Computed values

Calculations on rhombohedral Al4PN3 (space group R3m, rhombohedral) with PET-OMat-S (machine-learned potential) yield a GH of 78.73 GPa, a Young's modulus (Voigt–Reuss–Hill average) of 199.0 GPa, a C11 of 242.2 GPa, a C12 of 68.12 GPa, a C13 of 82.21 GPa and a C33 of 330.8 GPa.

In the lab, TaB2 (P6/mmm) at ambient pressure shows a shear modulus of 228 GPa (powder) and a Young's modulus of 551 GPa. Calculations on AlB2-type TaB2 (space group P6/mmm) (at 9 GPa) with PET-OMAD-S (machine-learned potential) yield a GH of 212.2 GPa, a Young's modulus (Voigt–Reuss–Hill average) of 508.2 GPa, a C11 of 565.3 GPa, a C12 of 135.4 GPa, a C13 of 172.1 GPa and a C33 of 438.6 GPa.